hcp Ti
functional: PBE+D3
longitudinal speed of sound: 6.23 km/s
transverse speed of sound: 3.21 km/s
Debye temperature: 420 K
measured: longitudinal speed of sound 5.99 km/s (298 K), transverse speed of sound 3.125 km/s (polycrystal, 295 K), Debye temperature 420 K (compiled low-temperature limit)

LaCoGe₃ [I4mm]
functional: vdW-DF2
longitudinal speed of sound: 4.19 km/s
transverse speed of sound: 2.34 km/s
Debye temperature: 280 K

Co3Sn2S2 [R-3m]
functional: r²SCAN
longitudinal speed of sound: 5.18 km/s
transverse speed of sound: 2.94 km/s
Debye temperature: 389 K

hcp Dy [P6₃/mmc]
functional: revTPSS
longitudinal speed of sound: 2.95 km/s
transverse speed of sound: 1.73 km/s
Debye temperature: 183 K
measured: longitudinal speed of sound 3000 m/s (hcp), transverse speed of sound 1.733 km/s (293 K), Debye temperature 185 K (approximate)

Eu [Im3̄m]
functional: rVV10
longitudinal speed of sound: 2.25 km/s
transverse speed of sound: 1.27 km/s
Debye temperature: 117 K
measured: Eu (bcc, Im-3m): Debye temperature 127 K (0 K)

KTaO₃ [Pm3̄m]
functional: r²SCAN
longitudinal speed of sound: 7.46 km/s
transverse speed of sound: 4.40 km/s
Debye temperature: 617 K
measured: Debye temperature 594 K (cubic perovskite, from elastic constants)

scheelite LiYF₄
functional: revPBE+D3
longitudinal speed of sound: 5.59 km/s
transverse speed of sound: 2.87 km/s
Debye temperature: 413 K

chalcopyrite CdGeAs₂
functional: SCAN
longitudinal speed of sound: 4.33 km/s
transverse speed of sound: 2.38 km/s
Debye temperature: 267 K
measured: longitudinal speed of sound 3.78 km/s, Debye temperature 253 K (single crystal)

chalcopyrite CuGaSe₂
functional: r²SCAN
longitudinal speed of sound: 4.51 km/s
transverse speed of sound: 2.41 km/s
Debye temperature: 284 K
measured: Debye temperature 280 K (chalcopyrite)

alpha-CuInSe₂
functional: RPBE
longitudinal speed of sound: 3.74 km/s
transverse speed of sound: 1.99 km/s
Debye temperature: 219 K
measured: longitudinal speed of sound 3.77 km/s (diamond-like, literature experiment), transverse speed of sound 1.982 km/s (polycrystal, 295 K, ultrasonic pulse-echo), Debye temperature 221.9 K (chalcopyrite)

chalcopyrite AgGaS₂ [I4̄2d]
functional: vdW-DF2
longitudinal speed of sound: 4.18 km/s
transverse speed of sound: 2.05 km/s
Debye temperature: 235 K
measured: Debye temperature 255 K (T -> 0 K)

rubidium-intercalated graphite (RbC₈)
functional: MS2
longitudinal speed of sound: 8.85 km/s
transverse speed of sound: 5.37 km/s
Debye temperature: 326 K
measured: Debye temperature 361.9 K (calorimetric, low-temperature calorimetry)

cubic CdF₂
functional: SCAN
longitudinal speed of sound: 5.02 km/s
transverse speed of sound: 2.37 km/s
Debye temperature: 332 K
measured: longitudinal speed of sound 4.829 km/s (fluorite, 295 K, Hill average of single-crystal constants, ultrasonic pulse), transverse speed of sound 2.26 km/s (fluorite, 295 K, Hill average of single-crystal constants, ultrasonic pulse), Debye temperature 321.9 K (fluorite, 295 K, from elastic constants, Hill average of single-crystal constants, ultrasonic pulse)

RuIn₃ [P4₂/mnm]
functional: r²SCAN+D4
longitudinal speed of sound: 4.53 km/s
transverse speed of sound: 2.57 km/s
Debye temperature: 300 K
measured: Debye temperature 258 K (single crystal, calorimetric, specific heat)

C15 ZrV2 [Fd-3m]
functional: PBE+D3
longitudinal speed of sound: 5.06 km/s
transverse speed of sound: 1.50 km/s
Debye temperature: 202 K
measured: Debye temperature 219 K (Laves phase, calorimetric)

trirutile CoSb₂O₆
functional: BLYP
longitudinal speed of sound: 6.50 km/s
transverse speed of sound: 3.62 km/s
Debye temperature: 514 K